{"formula": "Hg7S6Se", "sg": "R3m, no. 160", "xc": "Stillinger-Weber (force field)", "atomic volume [Å3/atom]": 26}
{"formula": "MgZnO2", "sg": "P-4m2", "case": "+1.2% biaxial strain in the (100) plane", "xc": "HSE06@PBE", "computed minimum direct band gap [eV]": 3.488, "experiment": "MgZnO2 (alloy, P63mc): band gap = 4.5 eV (film)"}